Calculated properties

HSE06 gives Ag2 Cu5 Ni1 [Pmmm] a N(E) within ~0.4 eV of EF of 0.264 states/eV per atom. r²SCAN+SOC gives the point defect N_i^{0} in C4 Hf2 Ta1 V1 [R-3m] (32-atom cell, from the pure elements) (remark: doubtful: it includes the strain energy of another functional's geometry) a defect formation enthalpy ΔHf of 2.2 eV. HSE06 gives Nb2 Ru1 (10-10) [P-3m1] (15.6 Å film) a WF of 3.8 eV. Measurements on CdMg3Te4 (alloy, F-43m) find a band gap of 2.8 eV (film). SCAN predicts that CdMg3Te4 [Pmm2] has a calculated bandgap of 2.3 eV. HSE06 predicts that the point defect C_B in B2 Ca1 In1 O6 [R-3] (1 in 8) has a ΔE_sub of -0.2 eV. PBEsol gives Si substituting for Ti in Ti3InN [Pm-3m] (1 in 24) (remark: doubtful) a ΔE_sub of 2.6 eV. PBEsol gives Mn2 W1 [P6_3/mmc] a ΔHf of -0.2 eV atom⁻¹. HSE06 gives a neutral Sn vacancy in AgCu2SnSe4 [I-42m] (32-atom cell) (remark: doubtful: the run may have ended in a false, metastable or unconverged electronic or spin state) a N(E) within ~0.4 eV of EF of 0.509 states/eV per atom. PET-OMat-S+D3(BJ) (machine-learned potential) predicts that Al5P2Sb3 [R3m] has a bulk elastic modulus of 62 GPa. r2SCAN gives the point defect Sb_Cd (site 2 of 2) in Cd2 Hg1 S3 [P6_3mc] (1 in 12) a cell parameter a of 4.202 Å, a c-axis lattice parameter of 20.48 Å, a doped-site bond distance d_avg, averaged over the 4 nearest neighbours of 2.700 Å and a ΔV_atom/V_atom of 1.857 %. PBEsol predicts that In4 Pd2 Sc3 [P3] has a N(E) within ~0.4 eV of EF of 0.433 states/eV per atom. HSE06 gives La3 N1 Se1 Te1 (110) [P2_1/m] (3.8 Å film) (remark: doubtful: the gap is so narrow that the bands may be crossed or inverted) a calculated bandgap of 0.1 eV. PBEsol predicts that Rb1 S4 Tl1 Y2 (11-20) [P-6m2] (10.0 Å film) has an IP of 4.2 eV. HISS gives Ge2 Ni1 Pd1 Pt2 (11-20) [P3m1] (6.0 Å film) a calculated bandgap of 0.0 eV. HSE06@PBE predicts that O4 Si1 Sn1 (010) [Cmmm] (6.4 Å film) has a calculated direct gap Eg,dir of 3.499 eV. PBEsol predicts that Co4 Ir1 Ru2 [R3m] has a lowest zone-center optical phonon frequency (negative if imaginary) of 60.46 cm^-1. r²SCAN+SOC predicts that the point defect Tl_Ga in Ga1 In1 Ir2 [P4/mmm] (1 in 8) has a N(E) within ~0.4 eV of EF of 0.318 states/eV per atom. vdW-DF-cx predicts that C2 Nb5 [C2/c] (remark: doubtful: it includes the strain energy of another functional's geometry) has a ΔHf of -0.4 eV atom⁻¹. r2SCAN gives PdNiIn3 [P-3m1] a ΔHf of -0.4 eV atom⁻¹. HSE06 gives the point defect V_Cu^{0} in Al1 Cu1 Zn2 [I4/mmm] (36-atom cell) a N(E) within ~0.4 eV of EF of 0.272 states/eV per atom. N12 gives the point defect V_Sn^{0} in O6 Pb1 Sn1 Sr2 [P2_1/c] (40-atom cell) a total spin moment ms of the cell of 4 μ_B and a maximum site-projected spin moment of 0.553 μ_B. PBEsol predicts that C1 Mo2 N1 Ti2 [Imm2] has a ΔHf of -0.7 eV atom⁻¹. HSE06 gives As1 Ba4 P1 [P4/mmm] a calculated bandgap of 0.0 eV. SOGGA predicts that As5 Ga4 In2 Sb1 [C2] has a calculated E_LUMO − E_HOMO of 0.000 eV.